Simulation summary

| Compound | Symmetry | System | Theory | Result | experimental value |
|---|---|---|---|---|---|
| fluorite-type LaH2 | Fm-3m | (110) surface | r²SCAN+rVV10 | work function 1.8 eV | - |
| full-Heusler Fe₂TiSi | - | - | r²SCAN | Debye average elastic wave velocity (v_m) 5.50 km s⁻¹; maximum sound velocity over all directions 8.41 km s⁻¹; minimum sound velocity over all directions 4.90 km s⁻¹; characteristic acoustic impedance of the polycrystalline material 57.7 MRayl; amorphous limit of the lattice thermal conductivity at room temperature from the Cahill model 1.48 W/mK | - |
| KYTiO₄ | No. 113 | - | r²SCAN+rVV10 | net magnetic moment μ 0.0 μB/atom | - |
| 0.6 µm of AlAs, doped to 2e15 cm⁻³ | - | - | diode avalanche simulation with ionisation coefficients from HSE06-matched PBE bands and PBE phonons | electrical breakdown voltage 30.3 V | - |
| La₂ThSi₄ | No. 191 | - | r²SCAN+rVV10 | net magnetic moment μ 0.0 μB/atom | - |
| LuOCl | No. 129 | - | r²SCAN+D4 | volume per atom 16 A^3/atom | - |
| Nb2CS2 | P3m1 | - | r²SCAN+rVV10 | mass density 5.47 g/cc; energy of cohesion 6.55 eV/atom; DOS at the Fermi level 0.04 per eV per atom | - |
| GeTe | Pnma | - | r²SCAN+D4 | barrier height for layer gliding 3.16 meV/Å² | - |
| CaBeO₂ | No. 152 | - | HSE06 | calculated energy band gap 6.9 eV | - |
| KNO₂ | No. 14 | - | r²SCAN+rVV10 | volume per atom 15 A^3/atom | KNO2 (Cm): volume = 18.41 Å³/atom (diffraction) |
| LiCuMgCl4 | Imma | - | HSE06 | calculated energy band gap 4.5 eV | - |
| Na₂Y₃Au₄ | No. 139 | - | r²SCAN+rVV10 | mass density 8.59 g/cc; energy of cohesion 4.06 eV/atom; DOS at the Fermi level 0.459 per eV per atom | - |